Calculated properties

Fm-3m NaF(100) on Fm-3m Li2O(111) by r2SCAN+rVV10 with HSE06 band edges -> valence band offset ΔEv (positive if lower in Li2O) -3.81 eV, conduction band offset ΔEc (positive if lower in Li2O) -1.64 eV
TiN (100) [Fm-3m]/MgO (100) [Fm-3m] interface, lattice match 2 by r2SCAN+rVV10 (remark: this method failed a lab check: work of separation) -> interfacial work of separation 0.551 J/m^2
film of Cd (0001) on cubic perovskite-structured KTaO3 (110) by r2SCAN+rVV10 -> metal–substrate distance 2.57 angstrom
LiF (100) [Fm-3m]/GeO2 (100) [P4_2/mnm] interface, lattice match 2 by r2SCAN+rVV10 -> interfacial work of separation 0.577 J/m^2, closest atomic contact across the interface 1.88 angstrom, interfacial dipole energy -1.10 eV
IrO2 (100) [P4_2/mnm]/ThN (111) [Fm-3m] interface, lattice match 3 by r2SCAN+rVV10 -> interfacial work of separation 7.47 J/m^2, closest atomic contact across the interface 2.15 angstrom, contact potential Vc 2.47 eV
kesterite-type copper zinc tin sulfide by r²SCAN -> electronic contribution to the dielectric constant from r2SCAN 9.28 [expt.: electronic permittivity = 7 (room-temperature ellipsometry)]
InGaAs (12.5% In)/AlGaAs (37.5% Al), (001) orientation, at the in-plane lattice constant of In0.125Ga0.875As by HSE06+SOC -> conduction band offset ΔEc (positive if lower in In0.125Ga0.875As) 0.437 eV, valence band offset ΔEv (positive if lower in Al0.375Ga0.625As) 0.201 eV, theoretical band gap of In0.125Ga0.875As 1.05 eV, theoretical band gap of Al0.375Ga0.625As 1.69 eV
Al0.6875Ga0.3125N/AlN on Al0.54Ga0.46N(10−10) by HSE06+SOC (remark: this method failed a lab check: barrier for holes) -> valence band offset ΔEv (positive if lower in AlN) 0.354 eV
ZnTe (110) [F-43m]/Ba2BiSbO6 (10-14) [R-3] interface by r2SCAN+rVV10 -> interfacial work of separation 0.527 J/m^2, closest atomic contact across the interface 1.96 angstrom, interfacial dipole energy 1.42 eV
LiBr (110) [Fm-3m]/SnWO4 (010) [Pnna] interface by r2SCAN+rVV10 -> interfacial work of separation 0.254 J/m^2, closest atomic contact across the interface 2.95 angstrom, interfacial dipole energy 0.359 eV
LaErIr2 in P4/mmm, (212) surface by PBEsol -> work function φ 3.07 eV
Zn (0001) [P6_3/mmc]/InF3 (0001) [R-3c] interface by r2SCAN+rVV10 (remark: this method failed a lab check: work of separation) -> interfacial work of separation 0.565 J/m^2